Formula & Space group & System & lab value & Theory & Remark & Calculated energy band gap [eV] \\
\hline
dipotassium selenide & Fm$\bar{3}$m & on the lattice of K2Te & - & r2SCAN & - & 2.13 \\
bismuth orthoniobate & P$\bar{4}$m2 & - & BiNbO4 (phase not stated): band gap = 2.6 eV & HSE06@PBE & - & 2.08 \\
chalcopyrite copper gallium selenide & I$\bar{4}$2d & -0.5% uniaxial strain along [110] & unstrained CuGaSe2 (chalcopyrite, I-42d): band gap = 1.68 eV (300 K) & revPBE+D3(BJ) & - & 0.19 \\
Ga$_2$NAs & P3m1 & -1% uniaxial strain along [11-20] & - & PBE & - & 0.00 \\
TiSn$_2$Se$_6$ & C2/m & -1% uniaxial strain along [010] & - & LDA & - & 0.00 \\
Li5PCl2 & R-3m & at 6 GPa & - & LDA & - & 0.59 \\
MgCd$_5$S$_3$Te$_3$ & Pm & +3.6% biaxial strain in the (001) plane & - & r²SCANh & - & 1.55 \\
InGa$_3$As$_2$Sb$_2$ & Pm & -3% biaxial strain in the (001) plane & - & MS2 & - & 0.00 \\
diamond cubic Si & Fd-3m & - & band gap = 1.1 eV (crystalline) & PBE0@PBE & - & 1.73 \\
GeSi$_2$O$_6$ & C222 & -0.5% biaxial strain in the (001) plane & - & HSE06@PBE & - & 6.41 \\
SnSi$_4$Ge$_5$ & R3m & - & - & LAK & - & 0.18 \\
ScAl$_3$N$_4$ & P$\bar{4}$3m & on the lattice of GaAl3N4 & - & HSE06 & - & 4.48 \\
TaWMo$_2$Se$_8$ & P$\bar{6}$m2 & -2.4% biaxial strain in the (0001) plane & - & r2SCAN & - & 0.00 \\
HgGeNP & P$\bar{6}$m2 & - & - & LDA & - & 0.00 \\
Si$_5$C$_3$ & Cm & - & - & GFN1-xTB (tight binding) & - & 0.17 \\
Pb2TiSnO6 & P4mm & +2% uniaxial strain along [110], other dimensions held & - & r²SCAN+rVV10 & - & 1.49 \\
tungsten triselenide & P$\bar{4}$2$_1$m & -1.6% biaxial strain in the (001) plane & - & r2SCAN & doubtful: the gap is so narrow that the bands may be crossed or inverted & 0.14 \\
Ni$_3$Ga$_4$ & C2/m & +1.5% shear strain between [010] and [100] & - & LDA & - & 0.00 \\
HfZrSnS$_6$ & - & sheet, -1.2% biaxial strain in its plane & - & r2SCAN & - & 1.06 \\
BaAg2O2 & I41/amd & - & - & GLLB-SC & - & 3.29 \\
ilmenite-type magnesium metagermanate & R$\bar{3}$ & - & MgGeO3 (Pbca): optical gap = 5.68 eV (polycrystal, 295 K, diffuse reflectance) & PBE & - & 3.64 \\
Cu$_2$InAlO$_4$ & C2/m & +0.8% uniaxial strain along [010] & - & GLLB-SC & - & 2.37 \\
Y$_6$ScInN$_8$ & P2/m & +1% biaxial strain in the (001) plane, other dimensions held & - & WC & - & 0.46 \\
GeSi3 & P3m1 & at 8 GPa & - & GLLB-SC & - & 0.42 \\